DFT results

At the r2SCAN+U ΔSCF, scaled to measurement level, ordered Ba0.5Ca0.5CO3 [P321, No. 150] shows an estimated energy of Ce³⁺'s lowest 4f-5d absorption of 3.60 eV. At the r2SCAN+U ΔSCF, scaled to measurement level, CaAl2Se2S2 [Cccm, No. 66] shows an estimated energy of Ce³⁺'s lowest 4f-5d absorption of 3.06 eV. According to r2SCAN+U ΔSCF, scaled to measurement, YAlGeO5 [Pbam, No. 55] has an estimated energy of Ce³⁺'s lowest 4f-5d absorption of 3.27 eV. At the PBEsol ΔSCF, scaled to measurement level, NaGdO2 [R-3m, No. 166] shows an estimated energy of Ce³⁺'s lowest 4f-5d absorption of 2.80 eV.